Calculated properties

formula  symmetry  system  experiment  functional  remark  highest phonon wavenumber at q = 0 (without LO–TO splitting) [cm^-1]
zinc-blende GaSb  F-43m  -  highest zone-centre phonon = 226 cm⁻¹ (by Raman scattering, on a bulk sample)  GGA-PBE  without LO-TO splitting  210
Ga₃AlAs₄  P4̄m2  -  -  GGA-PBE  without LO-TO splitting  365
TaSbSe₅  I4mm  -  -  MACE-MPA-0 (machine-learned potential)  without LO-TO splitting  253
SnGeO₂  P4/nmm  +1% [110] uniaxial strain  -  rev-vdW-DF2  without LO-TO splitting  518
LiAgF₂  R3̄m  -  -  GGA-PBE  doubtful; without LO-TO splitting  458
LiMoS2  R-3m  -  -  PET-OMAD-S (machine-learned potential)  without LO-TO splitting  355
Al₈P₃As₅  Pm  -  -  GGA-PBEsol  without LO-TO splitting  434
willemite-II silicon nitride  I4̄3d  external pressure of 4 GPa  Si3N4 (beta, P63/m) at ambient pressure: highest zone-centre phonon = 1045 cm⁻¹ (ceramic, 300 K, micro-Raman)  GGA-PBEsol  without LO-TO splitting  940
SnGeSi₆  R3m  -  -  GFN1-xTB (tight binding)  without LO-TO splitting  452
K₂TaSbO₆  Fm3̄m  -  -  GGA-PBE  without LO-TO splitting  838
NiSi2  Fm-3m  -  -  PET-MAD-S 1.6 (machine-learned potential)  without LO-TO splitting  329
RuIn₂  Fddd  -  -  MACE-MPA-0 (machine-learned potential)  without LO-TO splitting  176